Simulation summary

Crystal	Space group	Method	Result	expt.
potassium magnesium carbonate (K2Mg(CO3)2)	R-3m, No. 166	revPBE	G (polycrystalline average) 22.5 GPa; Young's modulus (isotropic average) 55.7 GPa; isotropic Poisson's ratio 0.237; c11 121 GPa; c12 41.7 GPa; c13 10.1 GPa	-
B2 YAg	-	r²SCAN+rVV10	formation energy -0.3 eV per atom	formation enthalpy -53.6 kJ/mol, or -0.278 eV/atom
CsCl-type TlBr	Pm-3m	r2SCAN meta-GGA	bulk modulus B0 25 GPa	bulk modulus 22.5 GPa (298 K, adiabatic)
chalcopyrite copper gallium sulfide	I-42d, No. 122	r²SCAN, harmonic	highest Γ phonon frequency (with NAC) 390 cm⁻¹	-